First-principles data

bare, unpassivated (100) TaC was studied in PBEsol on r2SCAN+rVV10 geometries, where its E_vac − E_F equals 3.70 eV.

Within RPBE on rescaled PBEsol geometries, a (465)-oriented surface of Cu (space group Fm-3m, No. 225) (non-reconstructed, misoriented from the (111) plane) (remark: not checked against measurements) is found to have an E_vac − E_F of 4.40 eV. As measured, Cu (fcc, Fm-3m) has a work function of 4.65 eV (polycrystal, photoelectric).

Within RPBE//rev-vdW-DF2, a (211)-oriented surface of VAl3 (space group I4/mmm, No. 139) (outer planes as cut: Al/Al/V/Al at depths of 0.0/0.4/0.8/1.2 Å, axes: 3.8 × 3.8 × 8.3 Å) (remark: not checked against measurements) is found to have an E_vac − E_F of 4.38 eV.

A (311)-oriented surface of CoSi2 (space group Fm-3m, No. 225) (outer planes as cut: Si/Co/Si/Si at depths of 0.0/0.4/0.8/1.6 Å) was studied in rev-vdW-DF2 (remark: not checked against measurements), where its E_vac − E_F equals 5.06 eV. Measurements on CoSi2 (Fm-3m) find a work function of 4.77 eV (photoemission in ultrahigh vacuum).

Within RPBE//rev-vdW-DF2, the (10-10) surface of Ti5Si3 (space group P63/mcm) (outer planes as cut: Ti2/Ti2Si2/Ti2/Ti2 at depths of 0.0/1.6/3.2/3.8 Å) (remark: not checked against measurements) is found to have an E_vac − E_F of 3.74 eV. Experimentally, Ti5Si3 (P63/mcm) has a work function of 3.71 eV.

A (465)-oriented surface of Ir (space group Fm-3m, No. 225) (non-reconstructed, misoriented from the (111) plane) was studied in r2SCAN+rVV10 on rescaled PBEsol geometries (remark: not checked against measurements), where its E_vac − E_F equals 5.41 eV. Experiment gives Ir (fcc, Fm-3m) a work function of 5.27 eV (298 K).

A (100)-oriented surface of Rh (space group Fm-3m, No. 225) (without surface reconstruction) was studied in DFT (PBEsol) (remark: not checked against measurements), where its E_vac − E_F equals 5.22 eV. As measured, it has a work function of 5.3 eV (single crystal, (100) face, recommended from several methods).

Ag(111) under 3% of biaxial compression was studied in r2SCAN+rVV10, where its E_vac − E_F equals 4.52 eV.

Ru(0001) surface alloy with 25 at.% Al in the outermost layer was studied in RPBE (remark: the added element's arrangement is assumed), where its E_vac − E_F equals 4.67 eV.

Within RPBE on rescaled PBEsol geometries, a (430)-oriented surface of RuAl (space group Pm-3m, No. 221) (unreconstructed, vicinal to (110), second most stable step-edge termination (PBEsol, mid-range chemical potentials), lowest-coordinated atom 8-fold Ru, deficit of 0.5 Al atoms per period relative to bulk plus terraces) (remark: not checked against measurements) is found to have an E_vac − E_F of 4.44 eV.

A (11-21)-oriented surface of Ni2Al3 (space group P-3m1, No. 164) (outer planes as cut: Ni/Al/Ni/Al at depths of 0.0/0.3/0.5/0.9 Å, axes: 4.0 × 4.0 × 4.9 Å) was studied in optB88-vdW//rev-vdW-DF2 (remark: not checked against measurements), where its E_vac − E_F equals 4.61 eV.

A (211)-oriented surface of Mo3Si (space group Pm-3n, No. 223) (outer planes as cut: Mo2/Mo2Si2/Mo2/Mo2 at depths of 0.0/0.5/1.0/2.0 Å) was studied in rev-vdW-DF2 (remark: not checked against measurements), where its E_vac − E_F equals 4.51 eV.

Within optB88-vdW//rev-vdW-DF2, a (101)-oriented surface of Ni2Si (space group Pnma, No. 62) (outer planes as cut: Si/Ni/Ni/Ni at depths of 0.0/0.3/0.6/0.7 Å, axes: 5.0 × 3.7 × 7.0 Å) (remark: not checked against measurements) is found to have an E_vac − E_F of 5.13 eV. Experiment gives Ni2Si (Pnma) a work function of 4.9 eV.

Within optB88-vdW//rev-vdW-DF2, the (11-21) surface of VSi2 (space group P6222) (outer planes as cut: VSi2/Si/VSi/VSi2 at depths of 0.0/1.4/1.5/1.8 Å) (remark: not checked against measurements) is found to have an E_vac − E_F of 4.62 eV. In experiments on VSi2 (P6222), the work function is 3.2 eV (298 K).

A (201)-oriented surface of IrSi (space group Pnma, No. 62) (outer planes as cut: Si/Ir/IrSi/IrSi at depths of 0.0/0.4/0.6/1.6 Å, axes: 5.6 × 3.3 × 6.3 Å) was studied in RPBE//rev-vdW-DF2 (remark: not checked against measurements), where its E_vac − E_F equals 4.64 eV. In experiments on IrSi (Pnma), the work function is 5.08 eV (photoemission in UHV).

Within r2SCAN+rVV10 on rescaled PBEsol geometries, a (113)-oriented surface of NiSi2 (fluorite structure, unreconstructed, vicinal to (111), terraces terminated by a complete Si-Ni-Si trilayer, third most stable edge termination in PBEsol at mid-range chemical potentials, lowest-coordinated atom 4-fold Ni, Si deficit of 1 per period relative to bulk plus terraces) (remark: not checked against measurements) is found to have an E_vac − E_F of 4.52 eV.

Within LDA on rescaled PBEsol geometries, the (6 -1 1)-oriented surface of NiAl (space group Pm-3m, No. 221) (unreconstructed, vicinal to Al-ended (100), lowest-energy edge termination in PBEsol at midway chemical potentials, whose least coordinated atom is Al with 7 neighbours, with 1 fewer Al atom per period than the crystal and its terraces would have) (remark: not checked against measurements) is found to have an E_vac − E_F of 4.31 eV.

Within r2SCAN+rVV10//rev-vdW-DF2, a (102)-oriented surface of NbAl3 (space group I4/mmm, No. 139) (axes: 3.8 × 3.8 × 8.6 Å) (remark: not checked against measurements) is found to have an E_vac − E_F of 4.16 eV.

Within r2SCAN+rVV10 on rescaled PBEsol geometries, the (5 4 -1) surface of Ta (space group Im-3m) (unreconstructed, vicinal to (110)) (remark: not checked against measurements; run without spin, though a magnetic state lies lower) is found to have an E_vac − E_F of 4.52 eV.

Within optB88-vdW//rev-vdW-DF2, a (110)-oriented surface of CuAl (space group C2/m, No. 12) (outer planes as cut: Al/Cu/Al/Cu at depths of 0.0/0.5/0.8/1.0 Å, axes: 12.1 × 4.1 × 6.9 Å) (remark: not checked against measurements) is found to have an E_vac − E_F of 4.63 eV.

Within r2SCAN+rVV10//rev-vdW-DF2, a (103)-oriented surface of WSi2 (space group I4/mmm, No. 139) (axes: 3.2 × 3.2 × 7.9 Å) (remark: not checked against measurements) is found to have an E_vac − E_F of 4.62 eV. In experiments on WSi2 (I4/mmm), the work function is 4.62 eV.

A (557)-oriented surface of Pt (space group Fm-3m, No. 225) (non-reconstructed, misoriented from the (111) plane) was studied in DFT (PBEsol) (remark: not checked against measurements), where its E_vac − E_F equals 5.77 eV. In experiments on Pt (Fm-3m), the work function is 5.32 eV (Richardson plot, thermionic emission).

Within RPBE on rescaled PBEsol geometries, the (6 5 -1)-oriented surface of Nb (space group Im-3m, No. 229) (non-reconstructed, misoriented from the (110) plane) (remark: not checked against measurements) is found to have an E_vac − E_F of 4.13 eV.

The (321) surface of Mo (space group Im-3m) was studied in rev-vdW-DF2 (remark: not checked against measurements), where its E_vac − E_F equals 4.46 eV. In experiments on it, the work function is 4.14 eV ((321) face, relative to emitter average, field emission).